Computed values

Within r2SCAN, YLu in #164 (2/2 superlattice) is found to have an energy of formation of 0.01 eV/atom. NbCu2Al in #123 was studied in r2SCAN, where its volume equals 13.8 Å³/atom. B4SbAsP2 in #6 (1/1 superlattice) was studied in GFN1-xTB (tight binding), where its bulk modulus equals 147 GPa. Within PET-OMat-S (machine-learned potential), defect chalcopyrite HgGa2S4 in #82 is found to have a volume of 23.7 Å³/atom. In experiments on HgGa2S4 (I-4), the volume is 22.21 Å³/atom (diffraction). rock-salt ZnO in Fm-3m was studied in PBEsol, where its volume equals 9.7 Å³/atom. Experimentally, ZnO (P63mc) has a volume of 11.80 Å³/atom (diffraction). YScN2 in #123 (1/1 superlattice) was studied in WC, where its energy of formation equals -1.90 eV/atom. KNaYb2Se4 in #164 (2/2 superlattice) was studied in HSE06, where its density equals 5.657 g/cm³, its mean distance to the nearest neighbour equals 2.911 Å, its lattice constant a equals 4.077 Å, its lattice constant c equals 29.53 Å, its mean distance from Na to its 6 nearest neighbours equals 3.072 Å and its mean distance from K to its 6 nearest neighbours equals 3.289 Å. Within PBEsol, Bi2VSbO8 in I-4 (1 + 1 superlattice) is found to have a volume of 13.1 Å³/atom. Ta2MoWN2 in #99 (1/1 superlattice) was studied in PET-OMat-S (machine-learned potential), where its bulk modulus equals 309 GPa. A sheet of PbAt2 (two layers, parallel, At over Pb) was studied in TASK, where its ionization energy equals 6.10 eV. Within PBEsol, CoRuCuAl2 in #31 (2/2 superlattice) is found to have an energy of formation of -0.35 eV/atom. In2GaAlSb2As2 in Cm (2 + 2 superlattice) was studied in LDA, where its energy of formation equals -0.19 eV/atom. Ta3Zn in #223 was studied in HSE06, where its calculated band gap equals 0.00 eV. Within PBEsol, KRbEu2O4 in #10 (1/1 superlattice) is found to have a net moment of 1.50 μB/atom. Within HSE12s, BaSrAu2P2 in #25 (2/2 superlattice) is found to have a density of states within about 0.4 eV of the Fermi level of 0.137 states/eV per atom. Within PBEsol, NaTmSe2 in #166 is found to have an energy of formation of -1.53 eV/atom.